Calculated properties

| crystal | symmetry | system | lab value | theory | result |
|---|---|---|---|---|---|
| vanadium manganese boride VMnB2 | #62 | - | - | r2SCAN meta-GGA | Drude plasma energy ħΩ_p 1.82 eV; root-mean-square Fermi velocity 1.50 ×10⁵ m/s; bulk resistivity × electron mean free path 23.7 ×10⁻¹⁶ Ω m²; lowest Drude plasma frequency 1.66 eV; Drude plasma energy (maximum over directions) 1.91 eV; resistivity scaling figure of merit ρλ for the best axis 21.6 ×10⁻¹⁶ Ω m² |
| potassium magnesium hydride K3MgH5 | #140 | - | - | r2SCAN with spin–orbit coupling | SOC-induced valence-band spin splitting 0.00 meV; k-linear spin-splitting coefficient of the valence band 0.00 eV Å; spin splitting ΔCB 0.00 meV; spin-splitting parameter α of the conduction band 0.00 eV Å |
| TbNiB4 | I4/mmm | - | - | r2SCAN meta-GGA | Tb 5d contribution to N(EF) in states per eV per Tb atom 0.42; Ni 3d contribution to N(EF) in states per eV per Ni atom 0.64; B 2p contribution to N(EF) in states per eV per B atom 0.14 |
| H-LaBO3 | - | - | - | r2SCAN meta-GGA | mean Bader atomic volume of lanthanum 18.1 Å³; mean Bader atomic volume of boron 1.7 Å³; mean Bader atomic volume of oxygen 14.9 Å³ |
| IrB3 | P63/mmc | - | - | r2SCAN meta-GGA | mean Bader atomic volume of iridium 14.4 Å³; mean Bader atomic volume of boron 6.6 Å³ |
| Y6C2I7 | #12 | - | - | r2SCAN+rVV10 | g(EF) 0.26 per eV per atom |
| Y-Cu-Al compound Y2Cu2Al | #71 | - | - | r2SCAN meta-GGA | real relative permittivity (n² − k²) at 633 nm -12; Im(ε) at 633 nm 13 |
| Sr-Ca-Rh compound Sr3CaRh | #20 | - | - | r2SCAN+rVV10 | mean Bader atomic volume of strontium 38.9 Å³; mean Bader atomic volume of calcium 27.3 Å³; mean Bader atomic volume of rhodium 62.9 Å³ |
| Cu5In | P-62m | - | - | r2SCAN meta-GGA | g(EF) 0.28 per eV per atom |
| Cm2PoS2 | P-3m1 | - | - | r2SCAN+rVV10 | electron band mass 1.40 m₀ |
| C7H6CuIN4 | #5 | - | - | r2SCAN+rVV10 | mean Bader atomic volume of copper 15.6 Å³; mean Bader atomic volume of carbon 9.8 Å³; mean Bader atomic volume of nitrogen 13.2 Å³; mean Bader atomic volume of hydrogen 6.1 Å³; mean Bader atomic volume of iodine 49.7 Å³ |
| cesium plutonium bromide CsPu2Br6 | #12 | - | - | r2SCAN+rVV10 shifted to the HSE06 gap | calculated optical absorption onset relative to Eg 0.01 eV; lowest photon energy with direct absorption coefficient α_dir ≥ 10 μm⁻¹ 0.57 eV; α_dir(589 nm) 0.60 per μm |
| Eu3In2O7 | Cmc21 | - | - | r2SCAN meta-GGA | calculated energy gap for the semiconducting spin direction 3.50 eV |
| La-Cu compound La3Cu2 | #139 | - | - | r2SCAN meta-GGA | magnetic polarization J 0.057 T; spin polarization of the density of states at the Fermi level 4 % |
| Mo-Pd-Pt compound MoPdPt6 | #123 | - | - | r2SCAN meta-GGA | 4d orbital population per Mo atom (occupied states) 5.0; occupied Mo 4d band center relative to the Fermi level -3.67 eV; 4d orbital population per Pd atom (occupied states) 9.3; occupied Pd 4d band center relative to the Fermi level -2.62 eV; 5d orbital population per Pt atom (occupied states) 8.9; occupied Pt 5d band center relative to the Fermi level -3.70 eV |
| RbBrCl4 | #2 | - | - | r2SCAN+rVV10 | calculated Eg^dir 2.16 eV |
| Hf2MoFe5B2 | P4/mbm | - | - | r2SCAN meta-GGA | D(EF) with spin-orbit interaction 0.30 per eV per atom |
| UCs2O2Se2 | #12 | - | - | r2SCAN+rVV10 shifted to the HSE06 gap | refractive index extrapolated to infinite wavelength 2.13; high-frequency dielectric constant 4.55; n at 589 nm 2.40; Δn(λ → ∞) 0.369; birefringence at 589 nm 0.754; lowest photon energy with direct absorption coefficient α_dir ≥ 1 μm⁻¹ 2.38 eV |
| C6H4BF3O2 | #14 | - | volume = 10.10 Å³/atom (100 K, diffraction) | r2SCAN+rVV10 | cell volume per atom 9.5 Å^3/atom |
| Ba2LuInSe5 | Cmc21 | - | - | r2SCAN+rVV10 | cell volume per atom 29.3 Å^3/atom |
| Zr4ZnAlN2 | P-6m2 | - | - | r2SCAN meta-GGA | Drude plasma energy ħΩ_p 2.73 eV; root-mean-square Fermi velocity 3.67 ×10⁵ m/s; bulk resistivity × electron mean free path 25.7 ×10⁻¹⁶ Ω m²; lowest Drude plasma frequency 2.29 eV; Drude plasma energy (maximum over directions) 2.93 eV; resistivity scaling figure of merit ρλ for the best axis 23.8 ×10⁻¹⁶ Ω m² |
| cesium manganese bromide Cs3Mn2Br8 | #166 | - | - | r2SCAN+U+rVV10 | Vzz at the Mn nucleus -2.69 ×10²¹ V/m²; Mn-site field-gradient asymmetry parameter 0.00; absolute value of eQV_zz/h at the manganese nucleus 21.5 MHz; highest ν_NQR(Mn) 6.44 MHz |
| Sr4CuGa3 | Pmm2 | - | - | r2SCAN meta-GGA | volume-specific absorption cross-section σ_abs/V of a small sphere in H₂O (400–700 nm) 28 μm²/μm³; volume-specific absorption cross-section σ_abs/V of a small sphere in H₂O (700–1350 nm) 8.2 μm²/μm³ |
| Ac2CdMnO6 | C2/m | - | - | r2SCAN+U | mean Bader atomic volume of cadmium 12.7 Å³; mean Bader atomic volume of manganese 6.6 Å³; mean Bader atomic volume of actinium 20.7 Å³; mean Bader atomic volume of oxygen 12.4 Å³ |
| FeCo14Ni | Amm2 | - | - | r2SCAN meta-GGA | cell volume per atom 10.8 Å^3/atom |
| CrCuGeS4 | #74 | - | - | r2SCAN meta-GGA | C11 164 GPa; C12 45.2 GPa; C13 69.2 GPa; C22 173 GPa; C23 72.9 GPa; C33 147 GPa |
| V6Mo | R-3 | - | - | r2SCAN meta-GGA | ΔHf -0.04 eV atom⁻¹ |
| Rh-Pd-Ga compound RhPdGa2 | #12 | - | - | r2SCAN meta-GGA | mean Bader atomic volume of rhodium 16.6 Å³; mean Bader atomic volume of palladium 16.6 Å³; mean Bader atomic volume of gallium 11.6 Å³ |
| barium arsenide BaAs3 | #12 | - | - | r2SCAN+rVV10 | ΔHf -0.80 eV atom⁻¹ |
| Ta-Al compound TaAl2 | #63 | - | - | r2SCAN meta-GGA | ΔHf -0.29 eV atom⁻¹ |
| Ba-Pt-In compound Ba2PtIn | #8 | - | - | r2SCAN+rVV10 | reflectivity (450 nm) 31 %; reflectivity (550 nm) 47 %; reflectivity (633 nm) 52 %; reflectivity (650 nm) 54 % |
| strontium platinum tin antimonide Sr2Pt4Sn3Sb | #115 | tin-119 Mössbauer spectra | - | r2SCAN meta-GGA | site-averaged isomer shift δIS (CaSnO3 or SnO2 reference) 1.74 mm/s |